| compound | space group | system | functional | remark | result | experimental value |
|---|---|---|---|---|---|---|
| SrLa$_{2}$ZrO$_{6}$ | #146 | - | WC | - | volume 16 Å³/atom | - |
| In$_{2}$Al$_{3}$As$_{2}$Sb$_{3}$ | #44 | - | DFT (LDA) | - | volume 28 Å³/atom | - |
| BaPbMo2O6 | Fm-3m | - | DFT-PBEsol | doubtful: the cell and its end members may not have kept one structure | energy of mixing from BaMoO3 and PbMoO3 in the Pm-3m structure -0.588 meV/atom | - |
| BN | F-43m | +3% shear strain between [110] and [001] | GFN1-xTB (tight binding) | without LO-TO splitting | top optical phonon 1040 cm-1 | unstrained BN (F-43m): highest zone-centre phonon 1054 cm⁻¹ |
| Sc$_{5}$In$_{3}$N$_{8}$ | #166 | - | PET-MAD-S 1.6 (machine-learned potential) | - | bulk modulus 193 GPa | - |
| SrGaSi | #109 | - | DFT-PBEsol | - | lowest optical phonon at the zone centre (negative if imaginary) 75.62 cm⁻¹; resistivity from phonons at 300 K (in the basal plane) 71.89 μΩ cm; resistivity from phonons at 300 K (along c) 67.52 μΩ cm; electron-phonon coupling constant λ 1.065; electrons' mean free path at 300 K 2.779 nm | - |
| Au$_{2}$SiS$_{3}$ | #9 | same cell size and shape as Au$_{2}$GeS$_{3}$ | GW (G0W0 from r2SCAN) | - | calculated band gap 1.8 eV | - |
| Mo$_{3}$CP$_{2}$ | #155 | - | OFR2 | - | energy of formation -0.4 eV/atom | - |
| Ag$_{2}$B$_{2}$STe$_{2}$Se | #5 | - | DFT-r2SCAN | - | static permittivity 12 | - |
| HgMg3S2Te2 | P3m1 | - | SevenNet-l3i5 (machine-learned potential) | - | bulk modulus 40 GPa | - |
| AlAg$_{2}$InO$_{4}$ | #164 | - | DFT-PBEsol | - | static permittivity 10 | - |
| CN | #58 | under uniaxial strain of +0.5% in the [010] direction | B3LYP | - | calculated smallest direct gap 6.516 eV; energy relative to the unstrained cell 0.233 meV/atom; uniaxial stress, positive in tension 2.405 GPa | - |